Benchmark for HgAs2O6 (P-31m)

Volume
- calculated, HSE: 11.45 Å³/atom
- calculated, GGA-PBE: 12.09 Å³/atom
- calculated, PET-OMAD-S (machine-learned potential): 11.7 Å³/atom
- calculated, r2SCANh: 11.36 Å³/atom
- calculated, PET-OMat-S (machine-learned potential): 12.08 Å³/atom
- calculated, vdW-DF: 12.78 Å³/atom
- calculated, revPBE: 12.4 Å³/atom
- calculated, SevenNet-l3i5+D3(BJ) (machine-learned potential): 11.79 Å³/atom
- calculated, GGA-PBEsol: 11.61 Å³/atom
- calculated, r²SCAN: 11.5 Å³/atom
- calculated, revTPSS: 11.82 Å³/atom
- calculated, LDA: 11.24 Å³/atom
- calculated, r2SCAN+rVV10: 11.36 Å³/atom
- calculated, RPBE: 12.75 Å³/atom
- experiment: 11.28 Å³/atom (293 K, diffraction)

Lattice constant c
- calculated, GGA-PBEsol: 5.009 Å
- calculated, GGA-PBE: 5.114 Å
- experiment: 4.985 Å (293 K, diffraction)

Lattice constant a
- calculated, GGA-PBEsol: 4.907 Å
- calculated, GGA-PBE: 4.956 Å
- experiment: 4.85 Å (293 K, diffraction)